DFT results

Compound; Symmetry; Method; Cell volume per atom [Å³ per atom]; experiment
Na₅BiSe₄; Immm, No. 71; r2SCAN+rVV10; 27.4; -
Ti₂NbGa; P4/mmm, No. 123; r²SCAN; 16.4; -
Ag2MgF4; I4/mmm; r²SCAN; 13.2; -
TiNb₃Cr₈; P3m1, No. 156; r²SCAN; 13.7; -
SrAgAuGa₂; Imm2, No. 44; r²SCAN; 21.8; -
TlCo₂O₄; P2/m, No. 10; r2SCAN+U; 12.9; -
Ag4InBi; F-43m; r²SCAN; 20.9; -
RbKReBr₆; P3̄1c, No. 163; r2SCAN+rVV10; 35.2; -
C₁₆H₈F₂N₂O₂; P2₁/c, No. 14; r2SCAN+rVV10; 9.6; volume 10.04 Å³/atom (100 K, diffraction)
Ca₃Pd₈Au; R3m, No. 160; r²SCAN; 18.2; -
K₂CoNpO₆; I4/mmm, No. 139; r2SCAN+U; 14.6; -
SrZnIn₂Sn; I4mm, No. 107; r²SCAN; 26.6; -
ScMgRh2; P4/mmm; r²SCAN; 15.6; -
Tl₂ReBr₂F₄; C2/m, No. 12; r2SCAN+rVV10; 21.1; -
Cs₃TlMn₂Cl₉; P3̄m1, No. 164; r2SCAN+U+rVV10; 28.4; -
Tl₂BaThBr₈; Pmmm, No. 47; r2SCAN+rVV10; 35.3; -
HfZr2Pt2; P4/mbm; r²SCAN; 19.7; -
Ba2GdPaO6; Fm-3m; r²SCAN; 17.4; -
Pu₇AsBr₁₂; R3̄, No. 148; r2SCAN+U; 36.3; -
Na₄Al₃Si₉O₂₄Cl; P1, No. 1; r²SCAN; 13.3; -
CuPd₃F₉; Cc, No. 9; r2SCAN+U; 14.6; -
C₇H₁₁NO₄S; P1̄, No. 2; r2SCAN+rVV10; 8.8; volume 9.32 Å³/atom (296 K, diffraction)
C30H44N2O4; P-1; r2SCAN+rVV10; 8.1; -
TiTaFe4; P-3m1; r²SCAN; 13.4; -